Calculated properties

| Crystal | Symmetry | System | Functional | Remark | Result | measured |
|---|---|---|---|---|---|---|
| (1 1 0) MgHf2N3I surface | P4/mmm, no. 123 | 9.0 Å thick layer | DFT (PBE) | - | WF 4.51 eV | - |
| PdTa2S3Se3 | Cm, no. 8 | 2D form, 2-layer-thick film | vdW-DF2 | doubtful | WF 5.70 eV | - |
| (1 0 0) B27 TiSi surface | - | 6.5 Å thick layer | r²SCAN+rVV10 | - | γ_surf 2.65 J m-2 | - |
| (11-20) HfMoC surface | P3m1, no. 156 | 7.8 Å thick layer | DFT (PBE) | - | DOS near EF (about ±0.2 eV) 0.787 states/eV per atom | - |
| ilmenite-type LiTaO3 | R-3 | - | DFT (PBEsol) | - | one-third of the trace of the high-frequency dielectric tensor 4.226 | LiTaO3 (R3c): electronic permittivity = 4.73 (single crystal, at 500 nm, in the basal plane, square of index near 500 nm, not long-wavelength limit) |
| (0 0 1) W2MoSi6 surface | Fmmm, no. 69 | 13.7 Å thick layer | r2SCAN meta-GGA | - | WF 4.26 eV | - |
| CoGa3 | P4_2/mnm, no. 136 | - | SCAN | - | cell volume per atom 15.0 Å³ per atom | volume = 15.64 Å³/atom (diffraction) |
| (0 0 1) KCl surface | - | 18.7 Å thick layer | DFT-LDA | - | CBM depth below vacuum 1.39 eV | KCl (Fm-3m): electron affinity = 0.6 eV (published photoelectric threshold minus luminescence-excitation gap) |
| B2 AuMg | Pm-3m, no. 221 | - | DFT (PBEsol) | - | a-axis length 3.256 Å; calculated density 10.64 g/cc; average nearest-neighbour interatomic distance 2.820 Å; minimum nearest-neighbour distance 2.820 Å | a = 3.266 Å (CsCl type (B2)) |
| ordered LiCl0.5Br0.5 | P4/mmm, no. 123 | neutral Cl on the Br site (Cl_{Br}), cell size N_atoms = 32 | PBE+D3(BJ) | - | theoretical width of the largest electronic gap close to EF 5.403 eV; theoretical ε(lowest unoccupied) − ε(highest occupied) 5.403 eV | - |
| ordered GaTe0.5Se0.5 | P-3m1, no. 164 | - | r²SCAN+D3(BJ) | - | theoretical bandgap 0.74 eV | GaTe0.5Se0.5 (alloy, monoclinic, C2/m): band gap = 1.8 eV (nanostructure, photoluminescence) |
| (0 0 1) Au6Ag surface | C2/m, no. 12 | 6.4 Å thick layer | PBE+D3 | doubtful: the k-mesh, or the interpolation on it, may be too coarse | DOS near EF (about ±0.2 eV) 0.309 states/eV per atom | - |
| NbP | P-6m2 | (11-20) surface, 9.9 Å film | r2SCAN meta-GGA | - | γ_surf 2.47 J m-2 | - |
| (11-20) GaAlPSb surface | R3m, no. 160 | 6.2 Å thick layer | HSE06@PBE | - | ionisation energy 5.35 eV | - |
| ordered RuGe0.5Si0.5 | - | slab model of the (100) surface, ~10 Å thick, outermost Ge replaced by Pb | DFT (PBE) | - | DOS near EF (about ±0.2 eV) 0.842 states/eV per atom | - |
| ThB6 | Pm-3m, no. 221 | substitutional Zr impurity at the Th site (Zr_{Th}), 1 of 4 replaced | DFT (PBEsol) | doubtful | substitution energy 2.54 eV | - |
| Hf3SnSe3S5 | Cm, no. 8 | - | PBE+D3(BJ) | - | cell volume per atom 23.0 Å³ per atom | - |
| (11-20) In3AsSb2 surface | P3m1, no. 156 | 4.5 Å thick layer | PET-MAD-S 1.6 (machine-learned potential) | - | γ_surf 0.41 J m-2 | - |
| Li2Be2GeS | P4mm | neutral S vacancy, 24-atom cell | DFT (PBE) | - | avg. 1NN radial relaxation around the defect (+ outward, − inward) -0.011 Å; largest displacement of a host atom 0.093 Å | - |
| (10-10) SrCa2F6 surface | P-3m1, no. 164 | 13.6 Å thick layer | r2SCAN meta-GGA | - | γ_surf 0.83 J m-2 | - |
| La3ScGe3 | P-6m2, no. 187 | - | r2SCAN meta-GGA | doubtful | DOS near EF (about ±0.2 eV) 0.183 states/eV per atom | - |
| ordered Ta0.5Nb1.5O5 | Cm, no. 8 | - | DFT (PBEsol) | - | calculated density 5.346 g/cc; average nearest-neighbour interatomic distance 1.926 Å; a-axis length 7.664 Å; lattice parameter b 7.710 Å; unit-cell parameter c 6.795 Å; ∠(a, c) of the conventional cell 106.5 deg | - |
| 1T-PtSe2 | P-3m1 | - | PBE+D3(BJ) | - | cell volume per atom 19.7 Å³ per atom | volume = 20.18 Å³/atom (diffraction) |
| thortveitite (Sc2Si2O7) | C2/m | (110) surface, 5.1 Å film | DFT (PBE) | - | ionisation energy 7.06 eV | - |